First-principles data

tetragonal MgH2, (100) face, 9.0 Å thick film | r²SCAN+D3(BJ) | conduction band minimum below the vacuum level 2.39 eV
hexagonal WS2 (P6_3/mmc, No. 194), sheet, 1L | LDA | ionization potential (IP) 5.95 eV; vs experiment: WS2 (R3m): ionisation energy = 5.74 eV (film, 1 layer)
CdI2-type H2ZnO2, sheet, 3 monolayers | PBE+D3(BJ) | calculated lowest direct band-gap energy E_dir 2.393 eV
orthorhombic Al2SeS (Pmn2_1, No. 31), neutral V_Al (next to 1 Al and 3 S), 32-atom host supercell, chemical potentials taken from the elemental phases | LDA (remark: doubtful: it includes the strain energy of another functional's geometry) | formation enthalpy 3.11 eV
TaMoS2Te2 (P-6m2), Nb substituting for Ta, 1 in 4 | PBE+D3(BJ) | density of states within about 0.4 eV of the Fermi energy 0.530 states/eV per atom
monoclinic WMo2S6 (Cm, No. 8), sheet, 2 monolayers | HSE06 | calculated lowest direct band-gap energy E_dir 1.706 eV
orthorhombic Hf2ZrTi2N5 (Imm2, No. 44), (010) face, 8.8 Å thick film | PBEsol | average distance from each atom to its closest neighbor 2.123 Å | slab thickness d between the centres of the outermost atoms 6.823 Å | smallest interatomic separation 2.025 Å
rhombohedral AlGaF6 (R-3, No. 148) | MS2 | calculated electronic band gap 6.12 eV
calcite-type GaBO3, Ge_B, on 1 of 8 sublattice sites | PBEsol | ΔE_sub 5.24 eV
tetragonal BaPtSi3 (I4mm, No. 107) | r²SCAN+rVV10 | density of states within about 0.4 eV of the Fermi energy 0.309 states/eV per atom
scheelite-type SrMoO4 (I41/a) | RPBE (remark: doubtful: it includes the strain energy of another functional's geometry) | heat of formation -2.48 eV atom⁻¹; vs experiment: formation enthalpy = -1544 kJ/mol
monoclinic Zn2SnSiO6 (P2_1/c, No. 14), Ga_Si, on 1 of 4 sublattice sites | PBEsol | cell length a 5.089 Å | lattice parameter b 5.157 Å | unit-cell edge length c 9.031 Å | mean distance between the dopant and its 6 nearest neighbours 1.958 Å | change in cell volume per atom 2.149 %
rhombohedral WSTe (R3m, No. 160) | HSE06@PBE | calculated lowest direct band-gap energy E_dir 1.998 eV
GaInO3 (R32) | r²SCAN | calculated largest spacing between adjacent energy levels near the Fermi level 2.323 eV | calculated energy gap between occupied and unoccupied states 2.323 eV; vs experiment: GaInO3 (β-Ga2O3 type, C2/m): band gap = 3.3 eV (approximate)
cubic Co3Ag (Pm-3m, No. 221) | MACE-MPA-0 (machine-learned potential) | volume 12.6 Å^3/atom
TaN (P-62m), (10-10) surface, 16.5 Å film | PBEsol | E_surf 3.00 J/m2
monoclinic ZnSnO3 (C2/m, No. 12), (001) face, 12.0 Å thick film | HSE06@PBE | conduction band minimum below the vacuum level 6.00 eV
rhombohedral CoZnTe2 (R3m, No. 160) | MACE-MPA-0 (machine-learned potential) (remark: without LO-TO splitting) | highest Γ-point phonon frequency 199 1/cm
BiSbSe3, neutral V_Bi in a sheet, 35-atom host supercell, chemical potentials taken from the elemental phases | r²SCAN | formation enthalpy 2.81 eV
karrooite (MgTi2O5) (Cmcm) | MACE-MPA-0 (machine-learned potential) | volume 11.7 Å^3/atom; vs experiment: volume = 11.37 Å³/atom (diffraction)
t-BaSnF4, sheet, 2 monolayers | rev-vdW-DF2 | energy of cleavage 0.23 J/m2
wurtzite-derived ZnSiN2, (010) face, 6.2 Å thick film | PBEsol | conduction band minimum below the vacuum level 3.71 eV
rhombohedral CuInO2 (R3m, No. 160), (11-20) face, 7.0 Å thick film | PET-MAD-S 1.6 (machine-learned potential) | E_surf 0.82 J/m2
α-cristobalite SiO2 (P41212) | HSE06@PBE | calculated electronic band gap 7.41 eV; vs experiment: SiO2 (phase not stated): band gap = 9.0 eV (300 K)